DFT results

We ran PBE+D3(BJ) on Ga₂TeSe (space group P6̄m2, #187) (at 1 GPa) and found that its lattice constant a is 3.907 Å, its lattice constant c is 16.00 Å, its density is 5.434 g/cm³, its mean distance to the nearest neighbour is 2.504 Å, its shortest distance from Ga to its first shell of neighbours is 2.426 Å and its longest distance from Ga to its first shell of neighbours is 2.630 Å.
When Si2N2O (space group Cmc21) is calculated with PBE, the lattice constant a is 8.998 Å, the lattice constant b is 5.560 Å, the lattice constant c is 4.909 Å, the density is 2.709 g/cm³ and the mean distance to the nearest neighbour is 1.685 Å. Experimentally, it has a = 8.871, b = 5.491, c = 4.85 Å (diffraction, on the paper's own axes) and a density of 2.81 g/cm³ (orthorhombic, theoretical (full) density).
We ran PBEsol on Sn₅C₄Ge (space group R3m, #160) and found that its lattice constant a is 3.523 Å, its lattice constant c is 50.56 Å, its density is 6.548 g/cm³, its mean distance to the nearest neighbour is 2.233 Å, its shortest distance from Sn to its first shell of neighbours is 2.159 Å and its longest distance from Sn to its first shell of neighbours is 2.237 Å.
We ran r2SCAN on GeSiO₄ (space group P321, #150) (-1.6% biaxial strain in the (0001) plane) and found that its lattice constant a is 5.023 Å, its lattice constant c is 8.931 Å, its density is 2.803 g/cm³, its mean distance to the nearest neighbour is 1.659 Å, its shortest distance from Ge to its first shell of neighbours is 1.717 Å and its longest distance from Ge to its first shell of neighbours is 1.741 Å.
We ran PBEsol on NaLiTa₂S₆ (space group R32, #155) and found that its lattice constant a is 6.510 Å, its lattice constant c is 16.19 Å, its density is 4.898 g/cm³, its mean distance to the nearest neighbour is 2.441 Å, its shortest distance from Ta to its first shell of neighbours is 2.393 Å and its longest distance from Ta to its first shell of neighbours is 2.440 Å.
When Sn₂PO₄Cl (space group Ama2, #40) (-0.8% biaxial strain in the (001) plane) is calculated with PBEsol, the lattice constant a is 12.97 Å, the lattice constant b is 8.821 Å, the lattice constant c is 4.778 Å, the density is 4.469 g/cm³, the mean distance to the nearest neighbour is 1.885 Å and the shortest distance from O to its first shell of neighbours is 1.537 Å. As measured, Sn2PO4Cl (Ama2) has a = 13.52, b = 8.673, c = 4.74 Å (diffraction, on the paper's own axes).
When AuCuSn₂ (space group P3m1, #156) (+2% uniaxial strain along [0001]) is calculated with r2SCAN, the lattice constant a is 4.233 Å, the lattice constant c is 16.19 Å, the density is 9.873 g/cm³, the mean distance to the nearest neighbour is 2.687 Å, the shortest distance from Sn to its first shell of neighbours is 2.732 Å and the longest distance from Sn to its first shell of neighbours is 2.856 Å.
When MgCdZn₂O₄ (space group Pm, #6) is calculated with PBEsol, the lattice constant a is 5.332 Å, the lattice constant b is 3.315 Å, the lattice constant c is 5.820 Å, the density is 5.351 g/cm³, the mean distance to the nearest neighbour is 1.988 Å and the β of the conventional cell is 90.44 °.
We ran PBE on CoPd₃GeSi₃ (space group Pm, #6) (at 2 GPa) and found that its lattice constant a is 5.594 Å, its lattice constant b is 3.364 Å, its lattice constant c is 6.123 Å, its density is 7.712 g/cm³, its mean distance to the nearest neighbour is 2.394 Å and its shortest distance from Co to its first shell of neighbours is 2.312 Å.
We ran PBEsol on Pb₂TiSnO₆ (space group Pmm2, #25) and found that its lattice constant a is 3.995 Å, its lattice constant b is 7.928 Å, its lattice constant c is 4.150 Å, its density is 8.551 g/cm³, its mean distance to the nearest neighbour is 2.045 Å and its shortest distance from Sn to its first shell of neighbours is 2.005 Å.
We ran PBE on AuAlO₂ (space group R3m, #160) (at 4.5 GPa) and found that its lattice constant a is 2.863 Å, its lattice constant c is 18.78 Å, its density is 9.565 g/cm³, its mean distance to the nearest neighbour is 1.979 Å and its mean distance from the Au site to its first shell of neighbours is 2.170 Å.
When CuAu-I AlGaAs₂ (-3% biaxial strain in the (110) plane) is calculated with PBE, the lattice constant a is 4.056 Å, the lattice constant c is 5.564 Å, the density is 4.481 g/cm³, the mean distance to the nearest neighbour is 2.456 Å, the shortest distance from Ga to its first shell of neighbours is 2.465 Å and the longest distance from Ga to its first shell of neighbours is 2.465 Å.
When Hf₂SSe₂Te (space group Cm, #8) is calculated with PBE+D3(BJ), the lattice constant a is 25.64 Å, the lattice constant b is 3.732 Å, the lattice constant c is 6.452 Å, the density is 7.451 g/cm³, the mean distance to the nearest neighbour is 2.653 Å and the β of the conventional cell is 103.1 °.
We ran PBEsol on HfWCoSi2 (space group I-4m2) (+1.5% biaxial strain in the (001) plane) and found that its lattice constant a is 3.782 Å, its lattice constant c is 10.45 Å, its density is 10.61 g/cm³, its mean distance to the nearest neighbour is 2.450 Å, its shortest distance from W to its first shell of neighbours is 2.399 Å and its longest distance from W to its first shell of neighbours is 2.674 Å.
We ran r2SCAN on HfZrTi₄N₆ (space group C2/m, #12) and found that its lattice constant a is 15.93 Å, its lattice constant b is 3.080 Å, its lattice constant c is 5.342 Å, its density is 7.331 g/cm³, its mean distance to the nearest neighbour is 2.156 Å and its β of the conventional cell is 109.6 °.
We ran PBE on L12 MnNi₃ (space group Pm3̄m, #221) (+2% uniaxial strain along [111]) and found that its lattice constant a is 3.581 Å, its density is 8.355 g/cm³, its mean distance to the nearest neighbour is 2.512 Å, its shortest distance from Mn to its first shell of neighbours is 2.512 Å, its longest distance from Mn to its first shell of neighbours is 2.552 Å and its mean transverse strain is -0.359 %. Measurements on unstrained MnNi3 (cP4, Pm-3m) find a = 3.58 Å.
We ran PBEsol on In₂Ga₃AsN₄ (space group P1, #1) and found that its lattice constant a is 4.965 Å, its lattice constant b is 5.934 Å, its lattice constant c is 5.982 Å, its density is 6.420 g/cm³, its mean distance to the nearest neighbour is 2.049 Å and its shortest distance from As to its first shell of neighbours is 2.368 Å.
When TaVCN (space group P3m1) is calculated with PBEsol, the lattice constant a is 2.887 Å, the lattice constant c is 5.488 Å, the density is 10.81 g/cm³, the mean distance to the nearest neighbour is 2.130 Å, the shortest distance from N to its first shell of neighbours is 2.125 Å and the longest distance from N to its first shell of neighbours is 2.204 Å.
When Pb2SbNbO6 (space group Amm2) is calculated with PBEsol, the lattice constant a is 6.029 Å, the lattice constant b is 3.976 Å, the lattice constant c is 12.97 Å, the density is 7.746 g/cm³, the mean distance to the nearest neighbour is 2.062 Å and the shortest distance from Sb to its first shell of neighbours is 2.014 Å.
When PrCo₆Ga₆ (space group Immm, #71) is calculated with PBE, the lattice constant a is 5.078 Å, the lattice constant b is 8.285 Å and the lattice constant c is 8.683 Å.
When Ti2Se2STe (space group P3m1) (at 8 GPa) is calculated with PBE+D3(BJ), the lattice constant a is 3.318 Å, the lattice constant c is 11.84 Å, the density is 6.082 g/cm³, the mean distance to the nearest neighbour is 2.498 Å, the shortest distance from S to its first shell of neighbours is 2.373 Å and the longest distance from S to its first shell of neighbours is 2.373 Å.
When CdZnSnO4 (space group Imma) (-1.5% uniaxial strain along [100]) is calculated with PBEsol, the lattice constant a is 6.078 Å, the lattice constant b is 6.427 Å, the lattice constant c is 9.133 Å, the density is 6.712 g/cm³, the mean distance to the nearest neighbour is 2.051 Å and the shortest distance from Zn to its first shell of neighbours is 1.975 Å.
We ran PBE on HoCoGa₄ (space group Cmcm, #63) and found that its lattice constant a is 4.113 Å, its lattice constant b is 15.43 Å and its lattice constant c is 6.463 Å.
We ran rev-vdW-DF2 on TaWSe₄ (space group P6̄m2, #187) and found that its lattice constant a is 3.376 Å, its lattice constant c is 12.97 Å, its density is 8.831 g/cm³, its mean distance to the nearest neighbour is 2.575 Å, its shortest distance from Ta to its first shell of neighbours is 2.591 Å and its longest distance from Ta to its first shell of neighbours is 2.591 Å. In experiments on W0.50Ta0.50Se2 (alloy, CdCl2 type, R-3m), the density is 8.999 g/cm³ (powder, X-ray density).